Simulation summary

TaNbP2 (Imm2) (+3% biaxial strain in the (100) plane, other dimensions held) was studied in PBEsol (remark: without LO-TO splitting), where its highest phonon wavenumber at q = 0 (without LO–TO splitting) equals 370 cm-1.

La2CoTiO6 (Fm-3m) was studied in r2SCAN (remark: not the ground state), where its DOS near EF (about ±0.2 eV) equals 0.476 states/eV per atom, its spin polarization around the Fermi energy equals -100 % and its maximum site-projected spin moment equals 2.664 μ_B. Experimentally, La2CoTiO6 (P21/c) has an ordered moment of 2.88 μB (for Co, 1.5 K, neutron powder diffraction).

Within PBEsol, In7AlP3Sb5 (P3m1) (ε_biax = +1.6% in the (0001) plane) is found to have a volume of 30.7 Å³ per atom.

VWO5 (I4mm) was studied in PBEsol, where its volume equals 16.4 Å³ per atom.

CuSn2SbF8 (P4mm) was studied in HSE06, where its calculated band gap Eg equals 3.70 eV.

MnBr2 (manganous bromide) (C2/m) was studied in r2SCAN+rVV10, where its unit-cell parameter a equals 6.639 angstrom, its lattice constant b equals 3.833 angstrom, its unit cell dimension c equals 6.641 angstrom, its ρ equals 4.479 g cm⁻³, its mean NN distance equals 2.679 angstrom and its angle between the a and c axes of the conventional cell equals 109.6 °. In experiments on MnBr2 (P-3m1), the density is 4.385 g/cm³ (298 K, specific gravity 25/4 C).

NbZrC2 (P4/nmm) was studied in SevenNet-l3i5 (machine-learned potential), where its elastic tensor component C44 equals 125.7 GPa, its ν (Hill average) equals 0.240, its longitudinal sound velocity vl (polycrystalline) equals 8.057 km s⁻¹, its shear sound speed (polycrystalline) equals 4.714 km s⁻¹ and its Debye temperature from elastic constants equals 673.6 K.

Zr2CN (C2/m) (ε_biax = +3.6% in the (001) plane) was studied in LDA, where its DOS near EF (about ±0.2 eV) equals 0.281 states/eV per atom.

InGaNSb (Pm) was studied in PBE, where its DOS near EF (about ±0.2 eV) equals 0.208 states/eV per atom.

Within PET-MAD-S 1.6 (machine-learned potential), SnTe (Fm-3m) (on the lattice of GeTe) is found to have an arithmetic mean of the Voigt and Reuss shear moduli of 28.81 GPa, a Young's modulus E in the Hill approximation of 79.05 GPa, an elastic tensor component C11 of 253.5 GPa, an elastic tensor component C12 of 27.57 GPa, an elastic tensor component C44 of 5.62 GPa and a ν (Hill average) of 0.372.

Within GFN1-xTB (tight binding), Sn2Si6CGe7 (P3m1) (remark: without LO-TO splitting) is found to have a highest phonon wavenumber at q = 0 (without LO–TO splitting) of 685 cm-1.

Within r2SCAN, ZrAg5Sn2 (Pmm2) (ε_biax = -2% in the (100) plane) is found to have a DOS near EF (about ±0.2 eV) of 0.451 states/eV per atom, an energy relative to the unstrained structure of 7.519 meV/atom and an average in-plane stress (tensile positive) of -3.085 GPa.

Within PBE, Al3As2Sb (I-4m2) (remark: doubtful) is found to have an ε∞ (isotropic average) of 10.56 and a directionally averaged long-wavelength refractive index of 3.250.

Within PBEsol, Ni (Fm-3m) (spins alternating (001) planes) (remark: doubtful: the average over energy may be far from the value at the Fermi level itself, and can even change the other way) is found to have a DOS near EF (about ±0.4 eV) of 2.121 states/eV per atom.

orthorhombic tridymite (SiO2) (C2221) was studied in PBE, where its conduction-band effective mass equals 0.55 m0. When SiO2 (amorphous) is measured, the electron mass is 0.5 m_e (film, tunnelling effective mass, thermally grown thin oxide, Fowler-Nordheim tunnelling).

Within HSE06@PBE, rutile germanium(IV) oxide (P42/mnm) (ε_biax = +2% in the (100) plane) is found to have a calculated minimum direct band gap of 2.564 eV. When unstrained GeO2 (rutile, P42/mnm) is measured, the band gap is 4.6 eV.